HSE06 run on Cu2GeMnS4 [Pmn21], Cu_Ge^0 defect, 32-atom host supercell finished: theoretical widest gap near the Fermi level = 1.069 eV, theoretical gap between filled and empty levels = 0.000 eV, net spin moment of the cell = 17 μB, largest spin moment on one atom = 4.404 μB [experiment: undoped Cu2GeMnS4 (Pmn21): band gap = 2.21 eV]
PBEsol run on Cl6MnSnTl2 [R-3] (remark: not the ground state) finished: theoretical widest gap near the Fermi level = 1.189 eV, theoretical gap between filled and empty levels = 1.189 eV
HSE06 run on fergusonite lanthanum orthoniobate, In_Nb defect, 1 in every 4 substituted finished: theoretical widest gap near the Fermi level = 3.272 eV, theoretical gap between filled and empty levels = 1.927 eV, net spin moment of the cell = 2 μB, largest spin moment on one atom = 0.832 μB [experiment: LaNbO4 (C2/c): optical gap = 4.35 eV (from a fit that allows for excitons, at an unstated temperature, by diffuse reflectance, on a powder)]
PBEsol run on C5Si4Ti [Cm], P_C defect (site 3 of 5), with 4% phosphorus (remark: doubtful: the cell isn't fully relaxed) finished: theoretical widest gap near the Fermi level = 1.280 eV, theoretical gap between filled and empty levels = 0.000 eV
PBEsol run on ordered Cd0.25Zn0.75S0.5Se0.5 [Amm2], As_S defect (next to 2 Cd and 2 Zn), with 25% arsenic finished: theoretical widest gap near the Fermi level = 0.464 eV, theoretical gap between filled and empty levels = 0.000 eV
PBEsol run on tetragonal double perovskite barium holmium tantalate finished: theoretical widest gap near the Fermi level = 1.329 eV, theoretical gap between filled and empty levels = 0.761 eV
vdW-DF3-opt1 run on YCuSe2 [P21/c], In substituting for Y, 1 in 8 finished: theoretical widest gap near the Fermi level = 0.445 eV, theoretical gap between filled and empty levels = 0.445 eV
HSE06 run on ordered In0.4Al0.6P [Cm], V_P^0 defect (site 3 of 5), 30-atom host supercell (remark: doubtful: a hybrid seldom loses a moment, so this one has probably kept a false state from its start) finished: theoretical widest gap near the Fermi level = 1.261 eV, theoretical gap between filled and empty levels = 0.000 eV, net spin moment of the cell = 0.000 μB, largest spin moment on one atom = 0.000 μB
HSE06 run on Sr2HfTe4 [Pbam] finished: theoretical widest gap near the Fermi level = 1.069 eV, theoretical gap between filled and empty levels = 1.069 eV
r²SCAN0 run on Ag6GeO8S [I41/amd], Au_Ag defect (5-fold site), 1 in every 12 substituted (remark: doubtful) finished: theoretical widest gap near the Fermi level = 2.084 eV
HISS run on CdZn7O8 [P3m1], neutral O vacancy (site 1 of 8), 48-atom cell finished: theoretical widest gap near the Fermi level = 1.415 eV, theoretical gap between filled and empty levels = 1.415 eV
LDA run on CsRbH2 [P4/mmm], neutral Rb vacancy, 32-atom cell finished: theoretical widest gap near the Fermi level = 2.184 eV, theoretical gap between filled and empty levels = 0.000 eV
HISS run on cinnabar-type HgSe [P3221], Si substituting for Se, 3.7% Si (remark: doubtful) finished: theoretical widest gap near the Fermi level = 0.739 eV, theoretical gap between filled and empty levels = 0.739 eV [experiment: undoped HgSe (F-43m): band gap = 0.0 eV (zero-gap material)]
r2SCAN run on In2GaAlAs4 [P-4m2] finished: theoretical widest gap near the Fermi level = 0.728 eV, theoretical gap between filled and empty levels = 0.728 eV
DD-RSH-CAM run on GaInS3 [P61], Hf_In defect, 1 in every 6 substituted finished: theoretical widest gap near the Fermi level = 2.506 eV, theoretical gap between filled and empty levels = 0.843 eV, net spin moment of the cell = 1 μB, largest spin moment on one atom = 0.277 μB [experiment: undoped GaInS3 (P61): band gap = 2.73 eV (imaging spectroscopic ellipsometry)]
HSE06 run on stannite-type CZGeSe, Fe_Zn defect, 1 in every 4 substituted finished: theoretical widest gap near the Fermi level = 0.884 eV, theoretical gap between filled and empty levels = 0.884 eV, net spin moment of the cell = 4 μB, largest spin moment on one atom = 3.500 μB [experiment: undoped Cu2ZnGeSe4 (phase not stated): band gap = 1.63 eV (direct)]